Simulation summary

CaTl2Bi2 in Cmcm, No. 63
functional: PET-MAD-S 1.6 (machine-learned potential)
remark: doubtful: it relaxed to a cell whose proportions differ from the given one's by over 8%
lowest zone-center optical phonon frequency (negative if imaginary): 15.96 cm^-1

C6H4N2O in P2_1/c, No. 14
functional: r²SCAN+D4
remark: doubtful
conduction-band effective mass: 4.34 m0

Y3CoAl3Si2 in P-62m, No. 189
functional: r2SCAN
average DOS within approximately ±0.2 eV of the Fermi level: 0.264 states/eV per atom

TaSi5C6 in P-4m2, No. 115
functional: PET-MAD-S 1.6 (machine-learned potential)
lowest zone-center optical phonon frequency (negative if imaginary): 119.5 cm^-1

beta-CoGa, +3.6% [001] uniaxial strain
functional: BLYP
cell volume per atom: 12.5 Å³ per atom
measured: unstrained CoGa (Pm-3m): volume = 11.98 Å³/atom (diffraction)

demicheleite-(I) (BiSI) in Pnma, No. 62
functional: r²SCAN+D4
conduction-band effective mass: 0.36 m0

Pt10FeNi in P2/m, No. 10
functional: HSE06
remark: not the ground state
average DOS within approximately ±0.4 eV of the Fermi level: 0.520 states/eV per atom
near-EF spin polarization: -13.06 %
maximum local spin moment: 3.852 μB

IrPb2 in Fm-3m, No. 225, cell parameters taken from IrSn2
functional: HSE06
average DOS within approximately ±0.2 eV of the Fermi level: 0.318 states/eV per atom
mean carrier speed at the Fermi energy: 9.709 10⁵ m/s

Nb8Cr in I4/mmm, No. 139
functional: PET-OMat-S (machine-learned potential)
remark: without LO-TO splitting
ω_max(Γ): 203 cm^-1

BiSbO4 in Cmmm, No. 65
functional: r2SCAN
theoretical density: 7.656 g/cc
mean nearest-neighbour (NN) spacing: 2.046 Å
lattice constant a: 7.138 Å
length of lattice vector b: 7.343 Å
length of lattice vector c: 3.267 Å
mean Sb-site bond distance (CN = 4): 2.007 Å

Na2SnS2Te in Imm2, No. 44
functional: HSE06
cell volume per atom: 32.1 Å³ per atom

In6AlGaSb8 in Amm2, No. 38
functional: B1WC
calculated minimum direct energy gap: 0.537 eV

Ti4NbN5 in I4/mmm, on the lattice of Ti4CrN5
functional: HSE06
calculated electronic band gap: 0.00 eV

LiCuAlGaSe4 in Ama2, No. 40
functional: PBEsol
mh* (harmonic average over directions): 0.269 m0
ΔE vs. I-4 order: 1.495 meV atom⁻¹

C6H6N2O2 in Pna21
functional: r²SCAN+D3(BJ)
conduction-band effective mass: 2.86 m0

LaNiO6I in P312, No. 149
functional: PBEsol
remark: doubtful
mh* (harmonic average over directions): 4.468 m0

Pb2ScBiO6 in Fm-3m, No. 225
functional: LAK
calculated electronic band gap: 2.45 eV

GeTi4C4Sn in I-4, No. 82
functional: MACE-MPA-0 (machine-learned potential)
bulk modulus: 108 GPa

Sn in C2/m, No. 12
functional: vdW-DF2
cell volume per atom: 44.4 Å³ per atom
measured: Sn (I41/amd): volume = 27.06 Å³/atom (298 K, diffraction)

C10H10Cl2CdN6O2 in P-1, No. 2, +2.4% isotropic strain within the (001) plane
functional: r²SCAN+D3(BJ)
remark: doubtful
conduction-band effective mass: 4.09 m0

Y2Cr2C3 in C2/m, No. 12, -1% isotropic strain within the (001) plane
functional: PET-OMat-S (machine-learned potential)
cell volume per atom: 13.3 Å³ per atom

Cr2Pd3Pt5 in Pm, spins alternating (001) planes
functional: vdW-DF2
average DOS within approximately ±0.2 eV of the Fermi level: 1.218 states/eV per atom
maximum local spin moment: 2.873 μB

CaMgCu2P2 in P-3m1, No. 164
functional: WC
reflectivity at 589 nm: 46.99 %
index of refraction n for 589 nm light: 4.339
extinction coefficient at 589 nm: 2.058
index of refraction n for 193 nm light: 1.582
extinction coefficient at 193 nm: 1.882

SrAlBi2 in P4/mmm
functional: LDA
remark: without LO-TO splitting
ω_max(Γ): 159 cm^-1

Pd8Sn3 in C2/m, +1.5% uniaxial strain along [100]
functional: PET-OMAD-S (machine-learned potential)
cell volume per atom: 15.9 Å³ per atom

HfZr2TiTe8 in P2/m
functional: LDA
average DOS within approximately ±0.4 eV of the Fermi level: 0.420 states/eV per atom

InSc3N4 in R3m, +1.2% biaxial strain in the (0001) plane
functional: PBEsol
cell volume per atom: 14.7 Å³ per atom

Li4CoSn2S7 in C2
functional: MACE-MPA-0 (machine-learned potential)
remark: without LO-TO splitting
ω_max(Γ): 390 cm^-1

C6H11NO2 in P-1, No. 2, +0.5% [010] uniaxial strain
functional: r²SCAN+D3(BJ)-ATM
cell volume per atom: 7.7 Å³ per atom
measured: unstrained C6H11NO2 (P-1): volume = 8.07 Å³/atom (293 K, diffraction)

PtNi8CuSn2 in P3m1, No. 156
functional: r²SCAN+rVV10
average DOS within approximately ±0.4 eV of the Fermi level: 1.053 states/eV per atom

Ba2Cu2BiSb in P-4m2
functional: PBEsol
cell volume per atom: 28.6 Å³ per atom

TiMoN in I4_1md, No. 109
functional: PET-OMat-S (machine-learned potential)
cell volume per atom: 12.4 Å³ per atom